Calculated properties

crystal, space group, system, experimental value, theory, remark, result
tetragonal Pt4NbV3, I4/mmm, same cell size and shape as Co4NbV3, -, DFT-PBEsol, without LO-TO splitting, highest phonon wavenumber at q = 0 (without LO–TO splitting) 379 cm⁻¹
monoclinic Ti2Pd3, C2/m, -, -, SevenNet-l3i5 (machine-learned potential), -, min. optical phonon freq. at Γ (imag. as negative) 106.5 cm⁻¹
CrSi2, Fddd, +2% biaxial strain in the (001) plane, -, PET-OMat-S (machine-learned potential), -, min. optical phonon freq. at Γ (imag. as negative) 177.9 cm⁻¹
InGa3N4, P-4m2, +2.25% uniaxial strain along [100], -, DFT (LDA), -, elastic strain energy 4.348 meV atom⁻¹; axial stress under uniaxial loading (tensile positive) 5.227 GPa
CsRbAl2S4, C2, -, -, vdW-DF2, -, formation energy from the elements -1.59 eV/atom
tetragonal TaZnGe2, P4/nmm, -, -, PET-OMat-S (machine-learned potential), -, min. optical phonon freq. at Γ (imag. as negative) 41.77 cm⁻¹
monoclinic Ca2La4CoNi3, Cm, (001) in-plane biaxial strain of -1%, -, DFT (r2SCAN), -, N(E) within ~0.2 eV of EF 0.797 states/eV per atom; elastic strain energy 1.425 meV atom⁻¹; half-trace of the in-plane stress tensor (compression negative) -0.800 GPa
orthorhombic magnesium orthosilicate, Cmc21, under 20 GPa pressure, "Mg2SiO4 (Pnma) at ambient pressure: volume = 10.36 Å³/atom (295 K, diffraction)", DFT (LDA), -, cell volume per atom 7.8 Å3/atom
tetragonal TiSnO4, I-4m2, -, -, rSCAN, -, theoretical E_gap 2.75 eV
tetragonal LaPdGeN, P4/nmm, -, -, DFT (r2SCAN), -, intrinsic resistivity at 300 K 43.5 micro-ohm cm
tetragonal Ta3W2V, P4/mmm, -, -, SG4, -, cell volume per atom 16.3 Å3/atom
cubic Ba2IrZnO6, Fm-3m, "+2% biaxial strain in (001), no Poisson relaxation", -, PBEsol+SOC, not the ground state, magnetic moment 0.19 μB per atom
ZrHf3Al2C2, P3m1, on the lattice of ZrNb3Al2C2, -, vdW-DF2, -, N(E) within ~0.2 eV of EF 0.374 states/eV per atom
tetragonal AgCuAl6, P4/mmm, -, -, DFT-PBEsol, -, min. optical phonon freq. at Γ (imag. as negative) 81.79 cm⁻¹; ab-plane electron-phonon resistivity at 300 K 6.933 micro-ohm cm; phonon-induced electrical resistivity in the c direction at 300 K 6.216 micro-ohm cm; electron-phonon coupling constant λ 0.530; electron mean free path (EMFP) at 300 K 10.41 nm
orthorhombic Mg3Au2Cu, Cmmm, -, -, HSEsol, -, theoretical E_gap 0.00 eV
hexagonal strontium telluride, P63/mmc, -, SrTe (Fm-3m): smallest direct gap = 3.6 eV (optical spectroscopy), DFT-PBEsol, -, theoretical E_gap 1.67 eV